formula  symmetry  case  method  remark  top zone-centre optical mode [1/cm]  lab value
rock-salt InP  Fm-3m  +1% biaxial strain in the (110) plane  HSE06 hybrid DFT  without LO-TO splitting  155  unstrained InP (zincblende, F-43m): highest zone-centre phonon = 308.2 cm⁻¹ (4.2 K, quoted from earlier work)